DFT results

HgZn4Te5 (I-4m2) by HSE06 => calculated minimum vertical band gap 1.539 eV
Y2C3N6 (C2/m) by DD-RSH-CAM+SOC => calculated minimum vertical band gap 4.792 eV
cadmium germanium phosphide (P-4m2), with the lattice vectors of ZnGeP2 by rSCAN => calculated minimum vertical band gap 0.266 eV [observed: unstrained CdGeP2 (I-42d): band gap 1.8 eV (77 K, direct, E parallel c, photoluminescence)]
BaMoSe4 (I41/a) by WC => calculated minimum vertical band gap 0.671 eV
Sn2CaSe3 (Immm), [001], [010] shear strain component = +2.25% by r2SCAN (remark: doubtful: the cell may not be fully relaxed) => calculated minimum vertical band gap 0.802 eV
GaIn2Cd3P3Se3 (Cm), P = 3 GPa by HSE06 => calculated minimum vertical band gap 1.638 eV
CdBeSi2As4 (I-4), under uniaxial strain of -2.25% in the [001] direction by WC => calculated minimum vertical band gap 1.174 eV
Sb6S3Se2Te4 (Cm), P = 1.5 GPa by optB88-vdW (remark: doubtful: the gap is so narrow that the bands may be crossed or inverted) => calculated minimum vertical band gap 0.146 eV
MgSrPO4F (C2/c) by PBEsol0 => calculated minimum vertical band gap 8.239 eV, Voigt–Reuss–Hill shear modulus 49.03 GPa, isotropic Young's modulus in the Voigt–Reuss–Hill (VRH) scheme 126.6 GPa, Hill-averaged Poisson ratio 0.291, longitudinal wave speed cL in a polycrystal 6.503 km/s, isotropic aggregate VS 3.532 km/s
hafnium diselenide (R-3m), -1.5% biaxial strain parallel to (0001) by HSE06+D3 => calculated minimum vertical band gap 2.154 eV, strain energy per atom 5.461 meV/atom, average in-plane stress (σxx + σyy)/2 (tensile > 0) -2.203 GPa [observed: unstrained HfSe2 (1T, P-3m1): smallest direct gap 2.02 eV (reflectivity)]
Ag2ZnHfTe4 (I-42m) by HSE06 => calculated minimum vertical band gap 1.690 eV, directional harmonic mean hole mass ⟨1/mh*⟩⁻¹ 0.828 m0
PNO (Cc) by HSE12s => calculated minimum vertical band gap 7.524 eV